Calculated properties

Compound; Space group; System; lab value; Method; Remark; Result
ZnNiO2; R-3m; -; -; Boltzmann equation in r²SCAN+U; -; "coherence fraction κ_C/κ_L at 300 K (r2SCAN+U, BTE) 2.79 %; mean relative phonon linewidth at 300 K (BTE, r2SCAN+U) 3.53 %"
Nd3BiO6; R-3; -; -; HSE06; -; lattice thermal conductivity (LTC) along the highest-LTC direction, HSE06-BTE, 300 K 2.35 W/m·K
In3GaN4; Cm; -; -; r2SCAN; -; E_form -0.2 eV/atom
Y3In5O12; Ia-3d; -; -; r²SCANh; -; "calculated direct band gap 3.34 eV; mass density 6.29 g cm⁻³; formation energy ΔE_cp relative to the most competing phases 105 meV per atom"
Hf3Si2; P4/mbm; -; -; r2SCAN; -; V/N 18 Å^3/atom
VMnCoGa; P-43m; -; -; Meep, on r²SCAN; -; "WGP extinction ratio at 365 nm 38.9 dB; WGP transmission T (λ = 365 nm) 65 %"
Ti4CO; I-4m2; spin-orbit: if heavy; -; r2SCAN; -; "lowest principal value of ρ_e-ph at 300 K from r2SCAN with any correction for spin-orbit interaction 59.47 μΩ cm; resistivity along the most resistive direction divided by that along the least resistive (r²SCAN, any spin-orbit correction included) 1.30; r2SCAN Ziman electron-phonon resistivity at 77 K, SOC-corrected where applicable 8.17 μΩ cm; temperature coefficient of the phonon-limited resistivity at 300 K (r2SCAN, with any spin-orbit correction) 0.403 % per K; electron transport relaxation time τ_tr at 300 K (Drude model, r2SCAN, incl. any SOC correction) 10.1 fs; r2SCAN plasma frequency 2.74 eV"
AlAsO3; Pnma; -; -; PBE0; -; ε(0) 21
fluorite-type CoSi2; Fm-3m; (110) face, no spin; CoSi2 (Fm-3m): work function 4.55 eV (polycrystal); r2SCAN; -; vacuum work function 5.0 eV
SrCuScTe3; Cmcm; (011) face; -; r2SCAN; -; specific surface energy 0.3 J/m²
K2SnO2; P-1; -; -; Kwant, on bands from HSE06 with spin-orbit coupling; -; "forward-bias peak tunneling current -4.8 log₁₀ of A/cm²; tunnelling resistance at zero bias 2.7 log₁₀ of Ω cm²; tunnel current density J_tun at a reverse voltage of 0.3 V -1.2 log₁₀ of A/cm²"
GeTe2; I-42d; (001) surface; -; r²SCAN+rVV10; -; specific surface energy 0.4 J/m²
YTiSbO6; P312; -; -; r²SCANh; -; "calculated direct band gap 4.55 eV; mass density 5.28 g cm⁻³; formation energy ΔE_cp relative to the most competing phases 20 meV per atom"
GeMo2O8; P2/c; -; -; r2SCAN; -; "G 68 GPa; E-modulus 174 GPa"
Ba2PdSi3; Fmmm; -; -; r2SCAN; -; "mass density 5.01 g cm⁻³; formation energy ΔE_cp relative to the most competing phases -18 meV per atom; cohesion energy 4.34 eV/atom; DOS at E_F 0.58 per eV per atom"
BaZn2Si2O7; Cmcm; -; -; Boltzmann equation in r²SCAN; -; "fraction of the phonon thermal conductivity carried by interband tunneling at 300 K (r2SCAN BTE) 11.00 %; ratio of largest to smallest principal lattice thermal conductivity at 300 K from the phonon Boltzmann equation at the r²SCAN level 1.71; minimum over directions of the lattice thermal conductivity κ_l at 300 K from r2SCAN Boltzmann transport 1.98 W/m·K; r2SCAN average phonon linewidth-to-frequency ratio at 300 K 2.3 %; orientationally averaged κ_lat at 300 K from r2SCAN 2.76 W/m·K"
Fe2CoAl; Immm; (112) face; -; r2SCAN; -; vacuum work function 4.7 eV
HgSn(BO3)2; R-3; -; -; HSE06; -; E_form -1.8 eV/atom
BaNd2S4; I-42d; -; -; r2SCAN; 4f levels left out; calculated Kane energy E_P of the lowest direct interband transition 0.10 eV
BaTaSe3; P6_3/mmc; -; -; r²SCAN+rVV10; -; "mass density 7.06 g cm⁻³; formation energy ΔE_cp relative to the most competing phases -8 meV per atom; cohesion energy 5.27 eV/atom; DOS at E_F 0.25 per eV per atom"
Pm4HgS2; P6_3/mmc; -; -; r²SCAN+rVV10, for the best-conducting or the mean polarisation; above a zero of ε1 at 0.39 eV that is too damped to count; energy ħω_pl of the lowest plasma resonance (highest-conductivity or mean polarisation) 12.78 eV
Zr3SiO; Cmcm; -; -; r2SCAN; -; "G 93 GPa; E-modulus 233 GPa"
Li2ZnSiTe4; I-4; -; -; G0W0 from r²SCAN; -; "G0W0 onset of fast impact ionisation for electrons 6.07 eV; calculated E_g (G0W0, as used in the ionization rates) 2.87 eV; hot-electron lifetime 15 eV above the conduction band edge (G0W0) 0.56 fs"
AgHgSI; P2_12_12_1; -; AgHgSI (Pmma): volume 29.06 Å³/atom (diffraction); HSE06; -; V/N 31 Å^3/atom